First-principles data

* NaMn2F6 [P42nm, tetragonal]: r2SCAN+U total magnetic moment per atom 0.00 μB per atom
* Cs3BiF6 [P21/c, monoclinic]: PBE D_calc 4.61 g/cm³, energy of cohesion 3.82 eV per atom
* NaHSe [Ama2, orthorhombic]: HSE06 theoretical lowest direct bandgap 3.72 eV
* Rb2HfO3 [C2/m, monoclinic]: r2SCAN total magnetic moment per atom 0.00 μB per atom
* Pt3In7 [Im-3m]: r2SCAN mean atomic volume 21.5 A^3/atom; vs measured: volume 20.95 Å³/atom (293 K, diffraction)
* Rb2PtBr4 [P4/mmm, tetragonal]: HSE06 theoretical electronic band gap 2.92 eV
* FeVOF6 [Ima2]: r2SCAN+U total magnetic moment per atom 0.00 μB per atom
* LiCuMnS2 [P4222, tetragonal]: r2SCAN largest altermagnetic splitting between spin-up and spin-down bands 0.30 eV, mean altermagnetic band splitting 0.040 eV, energy gain of the most stable altermagnetic configuration over the lowest non-altermagnetic one 1.9 meV per magnetic atom
* Zr3O4TeS [I4mm, tetragonal]: r2SCAN+rVV10 formation energy from the elements -2.96 eV per atom
* BaSc(BO3)(CO3) [R3c, rhombohedral]: PBE formation energy from the elements -2.64 eV per atom
* SmCuS2 [P21/c, monoclinic]: r2SCAN+rVV10 formation energy from the elements -1.64 eV per atom
* Cs2ThUO6 [Fm-3m, cubic]: r2SCAN formation energy from the elements -3.15 eV per atom
* K13Fe4O17 [I4, tetragonal]: r2SCAN+U total magnetic moment per atom 0.32 μB per atom
* Li2BaRh2 [I4/mmm]: r2SCAN formation energy from the elements 0.06 eV per atom
* K5AuO2I2 [Pbam]: r2SCAN+rVV10 mean atomic volume 27.1 A^3/atom; vs measured: volume 27.84 Å³/atom (diffraction)
* CeNi2Sb2 [P4/nmm, tetragonal]: PBE formation energy from the elements -0.62 eV per atom
* Na2S2O7 [C2, monoclinic]: G₀W₀@r2SCAN (without spin-orbit coupling, for such light atoms) theoretical direct bandgap E_g,dir (G0W0 with SOC) 9.44 eV, theoretical minimum direct gap minus fundamental gap from G0W0 with spin-orbit coupling 0.04 eV
* rhombohedral GeTe: PBE D_calc 5.90 g/cm³, energy relative to competing phases -83 meV per atom, energy of cohesion 3.17 eV per atom; vs measured: density 6.14 g/cm³, cohesive energy 589 kJ/mol (heats of formation)
* CsLiHgSe2 [I-4m2, tetragonal]: HSE06 theoretical electronic band gap 1.73 eV
* RbSbF6 [R-3, rhombohedral]: PBE theoretical electronic band gap 4.90 eV
* TiMo2N2 [P-3m1, trigonal], spin polarization neglected: r2SCAN D_calc 8.09 g/cm³, energy of cohesion 6.06 eV per atom, DOS at the Fermi level 0.65 per eV per atom
* Yb2NiSi [Amm2, orthorhombic]: PBE formation energy from the elements -0.48 eV per atom
* C3N3Cl3 [C2/c, monoclinic]: r2SCAN+D4 D_calc 1.99 g/cm³, energy relative to competing phases 102 meV per atom
* RbYP2O6 [P-31c, trigonal]: r2SCAN formation energy from the elements -2.81 eV per atom